{"formula": "anti-NiAs-type NbN", "case": "optimized from the NiAs prototype", "experimental value": "NbN (phase not stated): band gap = 0 eV (a metal, no gap)", "xc": "GGA-PBE", "calculated E_g [eV]": 0.00}
{"formula": "Mo5B6", "sg": "Cmmm", "case": "in the unit cell of Ta5B6", "xc": "GGA-PBEsol", "calculated E_g [eV]": 0.00}
{"formula": "CsLiZnF4", "sg": "P4/mmm", "case": "under an applied pressure of 6 GPa", "xc": "GGA-PBE", "electron effective mass [mₑ]": 0.54}
{"formula": "LaGaSc2O6", "sg": "R3", "xc": "MACE-MPA-0+D3(BJ) (machine-learned potential)", "V/N [Å^3/atom]": 12.1}
{"formula": "HfZrGe2O8", "sg": "Cm", "case": "in the unit cell of HfZrTi2O8", "xc": "GGA-PBEsol", "total (electronic + ionic) dielectric constant": 13.8}
{"formula": "Fe4Co3Ni", "sg": "Im-3m", "xc": "GGA-PBE", "net magnetic moment μ [μB per atom]": 2.10}
{"formula": "HfTi3O8", "sg": "Cm", "case": "under biaxial strain of -0.5% in the (100) plane", "xc": "PW91", "V/N [Å^3/atom]": 12.8}
{"formula": "Nd2FeScO6", "sg": "P4/mmm", "case": "in the unit cell of La2FeScO6", "xc": "r2SCAN meta-GGA", "remark": "doubtful", "largest local magnetic moment (spin contribution) [μB]": 3.172}
{"formula": "MgRu6As2P2", "sg": "Amm2", "case": "under biaxial strain of +1% in the (001) plane", "xc": "PET-MAD-S 1.6 (machine-learned potential)", "strain energy [meV/atom]": 2.749, "direction-averaged in-plane stress σ_ip (positive for tension) [GPa]": 3.054}
{"formula": "La3AlC", "sg": "Pm-3m", "xc": "GGA-PBEsol", "DOS near E_F (about ±0.2 eV) [states/eV per atom]": 0.795, "Voigt–Reuss–Hill shear modulus [GPa]": 36.27, "aggregate Young's modulus Y (VRH) [GPa]": 90.59, "elastic stiffness constant C11 [GPa]": 109.2, "elastic stiffness constant C12 [GPa]": 35.55, "elastic stiffness constant C44 [GPa]": 35.89}
{"formula": "SrPbGe2O6", "sg": "P4/mmm", "xc": "r2SCAN meta-GGA", "V/N [Å^3/atom]": 11.2}
{"formula": "ScAlO3", "sg": "R-3c", "xc": "HSEsol", "calculated E_g [eV]": 5.73}
{"formula": "SrNi2As2", "sg": "I4/mmm", "experimental value": "band gap = 0 eV (a metal, no gap)", "xc": "GGA-PBEsol", "calculated E_g [eV]": 0.00}
{"formula": "Ti2TaNbCo8", "sg": "R3m", "xc": "MACE-MPA-0 (machine-learned potential)", "remark": "without LO-TO splitting", "top zone-centre optical mode [cm-1]": 356}
{"formula": "TaMoN2", "sg": "P4/mmm", "xc": "GGA-PBEsol", "E_f [eV per atom]": -0.68}
{"formula": "SrC2N2S2", "sg": "C2/c", "xc": "optB88-vdW", "remark": "doubtful", "hole effective mass (harmonic mean over directions) [mₑ]": 1.572}
{"formula": "Si8C7Ge", "sg": "Pm", "case": "under uniaxial strain of +0.75% in the [001] direction", "xc": "r2SCAN meta-GGA", "calculated E_g [eV]": 0.00}
{"formula": "Ag9InSnBi", "sg": "Amm2", "case": "under uniaxial strain of +0.75% in the [100] direction", "xc": "GGA-PBEsol", "V/N [Å^3/atom]": 18.6}
{"formula": "orthorhombic NiGe", "case": "under uniaxial strain of -2.25% in the [100] direction", "experimental value": "NiGe (Pnma): a = 5.4, b = 3.45, c = 5.85 Å (powder, X-ray diffraction, on the paper's own axes)", "xc": "GGA-PBE", "lattice constant a [Å]": 5.269, "length of lattice vector b [Å]": 3.532, "c-axis lattice parameter [Å]": 5.859, "crystallographic density D_x [g cm⁻³]": 8.000, "mean NN distance [Å]": 2.346, "minimum first-shell coordination distance d_min of Ge [Å]": 2.346}
{"formula": "Na6MnAs3P", "sg": "P63mc", "xc": "GGA-PBE", "V/N [Å^3/atom]": 24.4}
{"formula": "Ge2SbGaTe5", "sg": "P3m1", "case": "under biaxial strain of +0.5% in the (0001) plane", "xc": "DFT-LDA", "DOS near E_F (about ±0.2 eV) [states/eV per atom]": 0.275, "strain energy [meV/atom]": 0.216, "direction-averaged in-plane stress σ_ip (positive for tension) [GPa]": 0.339}
{"formula": "NaAgCl2", "sg": "R-3m", "xc": "DFT-LDA", "V/N [Å^3/atom]": 20.2}
{"formula": "rock-salt AgCl", "sg": "Fm-3m", "case": "under biaxial strain of +1.6% in the (111) plane", "xc": "GGA-PBE", "remark": "doubtful", "hole effective mass (harmonic mean over directions) [mₑ]": 0.726}
{"formula": "Ge3Si3N8", "sg": "C2", "case": "(010) biaxial strain, ε_∥ = +2.4%, ε_⊥ = 0", "xc": "HSE06@PBE", "calculated minimum vertical band gap [eV]": 3.766}